| formula | symmetry | case | functional | remark | result | measured |
|---|---|---|---|---|---|---|
| VAs2O4 | P42/mbc | - | r²SCAN+U | - | K0 70 GPa | - |
| B₈H₆Mg | C2/m, monoclinic | - | HSE | - | calculated bandgap 3.50 eV | - |
| InLiMn₂ | F4̄3m, cubic | - | r²SCAN | - | magnetic moment 0.07 μ_B/atom | - |
| GeS₃ | P3̄m1, trigonal | - | r²SCAN+rVV10 | - | enthalpy of formation -0.15 eV atom⁻¹ | - |
| Ga2Ti7O6 | C2/m | - | r²SCAN | - | G-modulus 103 GPa; tensile modulus 259 GPa | - |
| C₅Co₂GaTi₅ | P4/mmm, tetragonal | double counting: fixed, bands: r2scan, kelvin: 600 | r²SCAN+DMFT at 600 K with a fixed double counting | - | smaller of the magnetic-ion shares of the valence and conduction band edge states in DMFT, taken as 0 when no gap exists or a wide band sets it 0.00 % | - |
| F₄Pd₁₁Si₄ | P2₁, monoclinic | spin polarization neglected | r²SCAN | - | D_calc 6.87 g/cm³; cohesion energy 4.67 eV atom⁻¹; density of states at the Fermi level 0.323 per eV per atom | - |
| B₃Cr₅ | I4/mcm, tetragonal | double counting: fixed, bands: r2scan, kelvin: 600 | r²SCAN+DMFT at 600 K with a fixed double counting | - | smaller of the magnetic-ion shares of the valence and conduction band edge states in DMFT, taken as 0 when no gap exists or a wide band sets it 0.00 % | - |
| Mo₅N₄ | Pnma, orthorhombic | - | r²SCAN | - | calculated bandgap 0.00 eV | - |
| scandium phosphide (ScP) | P6₃/mmc, hexagonal | - | r²SCAN+rVV10 | - | enthalpy of formation -1.65 eV atom⁻¹ | ScP (Fm-3m): formation enthalpy = -343 kJ/mol (298 K, Knudsen effusion at 1767-2209 K) |
| holmium oxyfluoride (HoOF) | R3̄m, rhombohedral | - | r²SCAN+rVV10 | - | average volume per atom 12.6 A^3/atom | - |
| BIrMn | Pmc2₁, orthorhombic | - | r²SCAN | - | G-modulus 104 GPa; tensile modulus 270 GPa | - |
| aeschynite-type CrDyO₆W (310) surface | - | - | r²SCAN+U | 4f levels left out | ionization potential 5.96 eV | - |
| Fe3Co4Sb | P4/mmm | - | r²SCAN | - | maximum local magnetic moment 3.20 Bohr magnetons; magnetization 1.90 T; magnitude of the spin polarisation of the Fermi-level density of states 22 %; energy change from FM to the most stable non-FM ordering 159.4 meV per magnetic atom | - |
| CdAlBiSe | P3m1 | - | r²SCAN+D4 | - | magnetic moment 0.00 μ_B/atom | - |
| Si₃Ta₄ | P3̄1m, trigonal | - | r²SCAN | - | average volume per atom 15.6 A^3/atom | - |
| AlC | R-3m | - | r²SCAN+rVV10 | - | average volume per atom 11.3 A^3/atom | - |
| Sr2AlRu2VO10 | C2 | - | r²SCAN | - | average volume per atom 12.9 A^3/atom | - |
| AsBi₃Cr | P1̄, triclinic | - | r²SCAN+rVV10 | - | D_calc 8.82 g/cm³; decomposition energy ΔEd (compound minus competing phases) 80 meV atom⁻¹; cohesion energy 2.97 eV atom⁻¹; density of states at the Fermi level 0.28 per eV per atom | - |
| Cu₃In₂Sb₄ | P3, trigonal | - | r²SCAN+rVV10 | - | D_calc 6.52 g/cm³; decomposition energy ΔEd (compound minus competing phases) 53 meV atom⁻¹; cohesion energy 3.24 eV atom⁻¹; density of states at the Fermi level 0.23 per eV per atom | - |
| Co₆Ir | C2/m, monoclinic | - | r²SCAN | - | maximum local magnetic moment 2.03 Bohr magnetons; magnetization 1.77 T; magnitude of the spin polarisation of the Fermi-level density of states 57 %; energy change from FM to the most stable non-FM ordering 110 meV per magnetic atom | - |
| Ba2GaO3 | Cmc21 | - | r²SCAN | - | calculated minimum direct energy gap 1.64 eV | - |
| LaTa5N4 | P2/m | - | r²SCAN | - | magnetic moment 0.00 μ_B/atom | - |
| Ga₃MoO₆ | Cm, monoclinic | - | r²SCAN+U | - | average volume per atom 11.2 A^3/atom | - |
| CuNbCO5 | C2/m | no spin | r²SCAN+rVV10 | - | enthalpy of formation -1.81 eV atom⁻¹ | - |
| α-lithium aluminum hydride | - | - | r²SCAN | - | G-modulus 11 GPa; tensile modulus 26 GPa | - |
| CoCu₂O₅Sc | Pna2₁, orthorhombic | - | r²SCAN+U | - | average volume per atom 10.2 A^3/atom | - |
| BiFSb | C2/m, monoclinic | - | r²SCAN+rVV10 | - | enthalpy of formation -1.15 eV atom⁻¹ | - |
| V5B2As | I4/mcm | (001) surface | r²SCAN | - | surface formation energy 2.43 J m⁻² | - |
| CuH₆O₆Sn | P1̄, triclinic | - | r²SCAN+rVV10 | - | D_calc 4.12 g/cm³; decomposition energy ΔEd (compound minus competing phases) 17 meV atom⁻¹; cohesion energy 3.97 eV atom⁻¹ | - |
| MgNi2Bi4 | Cmcm | - | r²SCAN+rVV10 | - | average volume per atom 23.9 A^3/atom | - |
| Na2CdOF2 | I4/mmm | - | r²SCAN+rVV10 | - | average volume per atom 12.3 A^3/atom | - |